DFT results

Compound; Space group; System; measured; Theory; Remark; Theoretical band gap [eV]
cubic SnS2; Fd-3m, #227; (001) surface plane, thickness t = 5.3 Å; bulk SnS2 (2H polytype, hexagonal layered, P-3m1): band gap = 2.25 eV (single crystal, 300 K, FTIR optical absorption); PW91; -; 1.17
trigonal Mn2SSe; P3m1, #156; (11-20) surface plane, thickness t = 4.0 Å; -; vdW-DF2; not the ground state; 0.19
tetragonal SrZnNF; P4/nmm, #129; -; -; PBE; -; 1.43
monoclinic InGa3N4; Cm, #8; (010) surface plane, thickness t = 8.2 Å; InGa3N4 (alloy, P63mc): band gap = 2.55 eV (film, 105 nm, 295 K, optical transmission); HSE06@PBE; -; 2.26
alpha-cristobalite-like CO2; -; (001) surface plane, thickness t = 7.1 Å; -; r²SCAN; -; 6.15
trigonal ScCuTe2; P3m1, #156; (11-20) surface plane, thickness t = 8.5 Å; -; HSE03; -; 1.62
high-temperature clinoenstatite (MgSiO3); C2/c; (001) surface, 7.4 Å film; bulk MgSiO3 (enstatite, Pbca): band gap = 8.8 eV (300 K, normal-incidence specular reflectance); PBEsol+D3(BJ); -; 2.52
2H delafossite AuAlO2; -; -; -; HSE06@PBE; -; 1.54
rhombohedral In4AlP2As3; R3m, #160; (11-20) surface plane, thickness t = 6.4 Å; -; PBE; -; 0.63
Sn2GeTe3Se3; -; atomically thin sheet; -; r²SCAN; -; 0.00
orthorhombic ScTaB2; Pmn21, #31; (110) surface plane, thickness t = 8.4 Å; -; rev-vdW-DF2; -; 0.00
rhombohedral GeSe; R3m, #160; atomically thin sheet, 3 layers thick; GeSe (Pnma): band gap = 1.26 eV (nanostructure, 4 layers, diffuse reflectance); r2SCAN+rVV10; -; 0.00
rhombohedral In4GaP3As2; R3m, #160; (11-20) surface plane, thickness t = 6.2 Å; -; LAK; -; 0.88
rhombohedral B2AsSb; R3m, #160; (11-20) surface plane, thickness t = 8.9 Å; -; HSE06@PBE; -; 0.95
α-ZnP2; -; (001) surface plane, thickness t = 4.6 Å; bulk ZnP2 (P41212): band gap = 2.18 eV (single crystal, 293 K); HSE06@PBE; -; 2.25
wurtzite ZnS; -; (11-20) surface plane, thickness t = 5.7 Å; bulk ZnS (2H, P63mc): band gap = 3.91 eV (2 K, gap at Gamma); HSE06@PBE; -; 3.98
beta-Si3N4; -; (0001) surface plane, thickness t = 4.4 Å; bulk Si3N4 (amorphous): band gap = 5.0 eV (298 K); HSE06@PBE; -; 2.66
orthorhombic TaIrSi2; Pmn21, #31; (100) surface plane, thickness t = 4.1 Å; -; LDA; -; 0.20
orthorhombic BN; Fmm2, #42; atomically thin sheet, 3 layers thick; BN (hexagonal, trilayer, P63/mmc): band gap = 6.2 eV (few layers, doped, 3 layers, 4.7 K, scanning tunnelling spectroscopy); HSE06@PBE; -; 5.12
La2SeO6; C2/c; -; -; PBE+D3; -; 3.30
tetragonal Zr4CoAu; I422, #97; (100) surface plane, thickness t = 10.0 Å; -; PBE; -; 0.00
monoclinic MgCd2SeTe2; Cm, #8; (010) surface plane, thickness t = 9.0 Å; -; HSE06@PBE; -; 2.52
WMoSe4; -; atomically thin sheet; -; HSEsol; doubtful: the step to a band edge, which was taken from another method's bands, may not hold here; 0.31
Rh; -; (111) slab, approximately 9 Å thick; -; revPBE; -; 0.00